DFT results

DFT-PBE predicts that BaPbZrNbO6 [F-43m] has a density of states N(E) averaged over approximately E$_F$ ± 0.4 eV of 0.283 states/eV per atom.

DFT (LDA) gives spinel In$_2$ZnO$_4$ [Fd-3m] a theoretical lowest direct bandgap of 1.393 eV.

DFT (LDA) predicts that hexagonal ordered Si$_{0.5}$Ge$_{0.5}$ [P-6m2] (-1.5% equibiaxial strain in (10-10)) (remark: without LO-TO splitting) has a top zone-centre optical mode of 491 cm^-1. As measured, Si0.5Ge0.5 (diamond-type random alloy, Fd-3m) has a highest zone-centre phonon of 490 cm⁻¹ (film, 300 K, Raman scattering).

SevenNet-0 (machine-learned potential) predicts that Fe3Co3Pb2C2 [Pmmm] has a ΔH$_f$ of 0.3 eV per atom.

MACE-MPA-0 (machine-learned potential) predicts that Pb4GeSeTe4 [R3m] (+0.8% biaxial strain in the (0001) plane) has a mean atomic volume of 33 Å3/atom.

DFT (LDA) gives rhombohedral SbAlP$_2$ [R3m] a mean atomic volume of 25 Å3/atom.

DFT-PBE gives kesterite ZnAg$_2$SiSe$_4$ a theoretical energy band gap of 0.8 eV.

rigid-ion Morse (force field) predicts that tetragonal TiSnSr$_2$O$_6$ [P4/mmm] has a mean atomic volume of 13 Å3/atom.

DFT (LDA) gives orthorhombic TiOCl [Pmmn] (-1.5% equibiaxial strain in (001)) (remark: doubtful) an elastic strain energy of 4.664 meV atom⁻¹.

DFT-PBEsol gives orthorhombic Ni$_2$PdPtFe$_4$ [Pmm2] (-4.5% (100) biaxial strain, out-of-plane dimension fixed) an average nearest-neighbor distance of 2.462 angstrom, a smallest first-neighbour distance of nickel of 2.445 angstrom and a longest Ni–neighbour distance in the first coordination sphere of 2.530 angstrom.

revPBE gives L12 Mg3In [Pm-3m] a mean atomic volume of 23 Å3/atom.

DFT-PBE gives trigonal In$_4$Cu$_3$Co [P3m1] a magnetic moment per atom of 0.2 Bohr magnetons per atom.